Computed values

Within r2SCAN+D3(BJ), HfSnS2Se2 in Cm (-4.5% axial strain along [001] at fixed cross-section) (remark: without LO-TO splitting) is found to have a highest optical phonon frequency at Γ of 332 cm-1.
Within HISS, Pd4InGaAl4 intermetallic in C2/m (at a pressure of 6 GPa) is found to have an atomic volume of 16.0 Å³/atom.
HfGeO4 (hafnium germanate) in Cmmm (+2% equibiaxial strain in (001)) was studied in MACE-MPA-0 (machine-learned potential), where its atomic volume equals 11.5 Å³/atom. Experimentally, unstrained HfGeO4 (I41/a) has a volume of 10.34 Å³/atom (diffraction).
Within r²SCAN, Al2O3 (alumina) in Pnma (remark: without LO-TO splitting) is found to have a highest optical phonon frequency at Γ of 952 cm-1. Experimentally, Al2O3 (corundum, R-3c) has a highest zone-centre phonon of 751 cm⁻¹ (ceramic, Raman backscattering).
Within RPA@r2SCAN, LiTiNO in Pmmn is found to have a formation enthalpy of -2.13 eV atom⁻¹.
Within GGA-PBEsol, HfPtPdCu intermetallic in I-4m2 (+1.6% equibiaxial strain in (001)) is found to have an atomic volume of 15.3 Å³/atom.
Within GGA-PBEsol, Ga4S4TeSe in Imm2 (remark: without LO-TO splitting) is found to have a highest optical phonon frequency at Γ of 380 cm-1.
Within LDA, ordered Hf0.75Zr0.25O2 in P1 (remark: doubtful: it includes the strain energy of another functional's geometry) is found to have an enthalpy of mixing ΔH_mix from the P21/c end members HfO2 and ZrO2 of 0.636 meV per atom.